DFT results

Formula	Space group	Case	Theory	Atomic volume [Å3/atom]	experimental value
PbHgS$_{2}$ (lead mercury sulfide)	R$\bar{3}$m, #166	at a pressure of 1.5 GPa	GGA-PBEsol	22	-
Sr2Ge3Se8	C2/m	at 2 GPa	r²SCAN	26	-
intermetallic TaW$_{2}$Mo$_{5}$	I4/mmm, #139	-	PET-OMat-S (machine-learned potential)	16	-
Cu$_{2}$HgGeS$_{4}$	Ama2, #40	-	MACE-MPA-0 (machine-learned potential)	21	Cu2HgGeS4 (I-42m): volume = 19.84 Å³/atom (diffraction)
intermetallic NiCuAl$_{2}$	Imm2, #44	+3% biaxial strain parallel to (001)	PET-OMat-S (machine-learned potential)	13	-
C4H5BrN2O	P-1	at 1 GPa	PET-MAD-S 1.6+D3(BJ) (machine-learned potential)	10	C4H5BrN2O (P-1) at ambient pressure: volume = 11.53 Å³/atom (293 K, diffraction)
VGaO$_{3}$ (vanadium gallium oxide)	P6$_{3}$/mmc, #194	-	MACE-MPA-0 (machine-learned potential)	11	-
Zr5Ru4Co	P4/mmm	at 9 GPa	GGA-PBEsol	16	-